Computed values

r²SCAN run on Ac₃Pt₅ in P6̄2m finished: calculated band gap Eg = 0.0 eV
r2SCANh run on Zn₁₆Ti₇SiO₃₂ in C2 finished: calculated band gap Eg = 3.7 eV
r²SCAN run on Sr₁₂Lu₂₃SbO₄₈ in Cm finished: calculated band gap Eg = 2.4 eV
HSE06 run on Na₃SnF₇ in Imma finished: calculated band gap Eg = 7.0 eV
HSE06 run on NaLiZnP₂O₇ in P2₁/c finished: calculated band gap Eg = 6.4 eV
HSE06 run on La₃ZnO₆ in Cmc2₁ finished: calculated band gap Eg = 0.7 eV
HSE06 run on chalcopyrite BeSiAs₂ finished: calculated band gap Eg = 1.6 eV
HSE06 run on Na₂Hg₂Se₃ in C2/c finished: calculated band gap Eg = 1.1 eV
r2SCAN+rVV10 run on Ba₃OTe₂ in P4/nmm finished: calculated band gap Eg = 2.0 eV
evGW0 run on LiAlS₂ (lithium aluminum disulfide) in I4̄2d finished: calculated band gap Eg = 5.8 eV
HSE06 run on MgCdBr₄ in I4̄ finished: calculated band gap Eg = 4.7 eV
HSE06 run on Hf7ZrO16 in P1 finished: calculated band gap Eg = 5.9 eV
HSE06 run on vanthoffite-type Na₆Fe(SO₄)₄ finished: calculated band gap Eg = 4.2 eV
HSE06 run on GdScO₃ (gadolinium scandate) in Pnma finished: calculated band gap Eg = 6.2 eV
HSE06 run on Mg3WO6 in P21/c finished: calculated band gap Eg = 4.7 eV
HSE06 run on PrPO₄ (praseodymium orthophosphate) in I4₁/amd (remark: 4f levels left out) finished: calculated band gap Eg = 7.2 eV
HSE06 run on SrLaTa₂O₃N₃ in P1 finished: calculated band gap Eg = 2.1 eV
r²SCAN run on Ti₁₅RuS₃₂ in R3̄m finished: calculated band gap Eg = 0.0 eV
HSE06+D3 run on TlBiTe₂ (thallium bismuth telluride) in R3̄m finished: calculated band gap Eg = 0.5 eV
r2SCANh run on Zn8InGa15O32 in R-3m finished: calculated band gap Eg = 4.0 eV
r2SCAN+rVV10 run on In₃₂AsP₃₁ in P4̄3m finished: calculated band gap Eg = 1.0 eV
DD-RSH-CAM with spin-orbit coupling run on ilmenite-type CuVO3 in R-3 finished: calculated band gap Eg = 1.6 eV
HSE06 run on KAc₅Se₈ in I4̄ finished: calculated band gap Eg = 2.8 eV
r²SCAN run on hausmannite (trimanganese tetraoxide) finished: calculated band gap Eg = 1.2 eV
HSE06 run on Sr₂BN₂I in P2₁/m finished: calculated band gap Eg = 3.6 eV
r²SCAN run on Mn₆Ga₂₉ in P1̄ finished: calculated band gap Eg = 0.0 eV
HSE06 run on CuCd2GaTe4 in I-42m finished: calculated band gap Eg = 1.3 eV
r2SCAN+rVV10 run on Mg₃Hg₂Te₅ in I4̄m2 finished: calculated band gap Eg = 1.1 eV
HSE06 run on SrUO4 in R-3m finished: calculated band gap Eg = 3.5 eV
HSE06 run on ZnAl2O4 spinel in Fd-3m finished: calculated band gap Eg = 6.0 eV
HSE06 run on scheelite-type calcium molybdate in I4₁/a finished: calculated band gap Eg = 4.9 eV; vs expt.: band gap 3.79 eV (tetragonal scheelite, powder, UV-vis diffuse reflectance)
r²SCAN run on Ba₂La₂O₅ in Pbam finished: calculated band gap Eg = 3.1 eV